crystal & symmetry & system & measured & functional & remark & result \\
\hline
rhombohedral cobalt titanate & R-3 & - & ordered moment 3.08 μB (ilmenite, for Co, 1.5 K, neutron powder diffraction) & PBEsol & - & DOS near EF (about ±0.4 eV) 0.493 states/eV per atom; spin polarization near the Fermi level -97.53 %; maximum spin magnetic moment on a single atom 2.490 μ_B \\
IrCo5Ni4 & P3m1 & Pd substituting for Ni (site 2 of 4), 25% Pd & - & BEEF-vdW & - & DOS near EF (about ±0.4 eV) 1.183 states/eV per atom; spin polarization near the Fermi level -54.52 %; net spin magnetisation per cell 11.19 μ_B; maximum spin magnetic moment on a single atom 1.875 μ_B \\
tetragonal La4O4Pb3Sn & I4mm & - & - & TM & doubtful & DOS near EF (about ±0.4 eV) 0.266 states/eV per atom \\
Hf2ZrPd9 & P4/mmm & - & - & vdW-DF3-opt2 & doubtful: the average over energy may be far from the value at the Fermi level itself, and can even change the other way & DOS near EF (about ±0.4 eV) 0.651 states/eV per atom \\
monoclinic MoTa5 & C2/m & Sc_Ta defect (site 3 of 3), substitution level 1/20 & - & PBEsol & - & DOS near EF (about ±0.4 eV) 1.103 states/eV per atom \\
tetragonal SiW2 & I4/mcm & V_Si⁰ defect, 24 atoms/cell & - & revTPSS & - & DOS near EF (about ±0.4 eV) 0.631 states/eV per atom \\
ZrNi8Zn3 & P3m1 & neutral Ni vacancy (site 1 of 4), 36-atom cell & - & HSE06 & - & DOS near EF (about ±0.4 eV) 0.535 states/eV per atom \\
orthorhombic Mo2Se8TiW & Pmm2 & - & - & r²SCAN+rVV10 & - & DOS near EF (about ±0.4 eV) 0.325 states/eV per atom \\
Y6Ga6SeS2 & C2/m & - & - & BEEF-vdW & - & DOS near EF (about ±0.4 eV) 0.249 states/eV per atom \\
orthorhombic AuCu4 & Immm & V_Cu⁰ defect (next to 4 Au and 8 Cu), 35 atoms/cell & - & optB88-vdW & - & DOS near EF (about ±0.4 eV) 0.294 states/eV per atom \\
tetragonal AlAu2GaY & P4/nmm & - & - & r²SCAN+rVV10+SOC & - & DOS near EF (about ±0.4 eV) 0.408 states/eV per atom \\
tetragonal AlAu5Mg & P4/mmm & V_Au⁰ defect (11-fold site), 28 atoms/cell & - & HSE06 & - & DOS near EF (about ±0.4 eV) 0.264 states/eV per atom \\
tetragonal Al4CuTi & I4/mmm & Ag_Cu defect, substitution level 1/4 & - & v2-sregTM & - & DOS near EF (about ±0.4 eV) 0.785 states/eV per atom \\
orthorhombic SSe2Sn2Te & Imm2 & - & - & HSE06 & - & DOS near EF (about ±0.4 eV) 0.075 states/eV per atom \\
rhombohedral C4HfMoZr2 & R3m & Zr_Hf⁰ defect, 32 atoms/cell & - & r2SCAN & doubtful: the cells may differ in a second way, such as a distortion that only some of them made, so their differences needn't come from the stated change & DOS near EF (about ±0.4 eV) 0.242 states/eV per atom \\
tetragonal HfNiY & P4/nmm & V_Ni⁰ defect, 24 atoms/cell & - & r2SCAN & - & DOS near EF (about ±0.4 eV) 0.887 states/eV per atom \\
trigonal Cu4Sc3Sn2 & P31m & Fe_Cu defect (9-fold site), substitution level 1/12 & - & vdW-DF-cx & - & DOS near EF (about ±0.4 eV) 0.681 states/eV per atom; spin polarization near the Fermi level -11.16 %; net spin magnetisation per cell 3.009 μ_B; maximum spin magnetic moment on a single atom 2.443 μ_B \\
hexagonal As2Sc3Te & P63/mmc & - & - & HSE12 & - & DOS near EF (about ±0.4 eV) 0.228 states/eV per atom \\
WAl5 & P6322 & Pd substituting for Al (site 3 of 3), 1 in 30 & - & HSE12s & doubtful: the average over energy may be far from the value at the Fermi level itself, and can even change the other way & DOS near EF (about ±0.4 eV) 0.173 states/eV per atom \\
Se & Pm-3m & - & - & PBEsol+D3(BJ) & - & DOS near EF (about ±0.4 eV) 0.525 states/eV per atom \\
TaNb2WS8 & R3m & Se substituting for S (site 5 of 8), 1 in 24 & - & HSEsol & - & DOS near EF (about ±0.4 eV) 0.441 states/eV per atom \\
orthorhombic Co8Nb & Immm & - & - & r2SCAN & - & DOS near EF (about ±0.4 eV) 0.948 states/eV per atom; spin polarization near the Fermi level -55.87 %; maximum spin magnetic moment on a single atom 1.673 μ_B \\
ZrNbB2 & C2 & - & - & r2SCAN & - & DOS near EF (about ±0.4 eV) 0.375 states/eV per atom \\
tetragonal AgAl5Ga & P4/mmm & V_Ag⁰ defect, 28 atoms/cell & - & LAK & - & DOS near EF (about ±0.4 eV) 0.381 states/eV per atom \\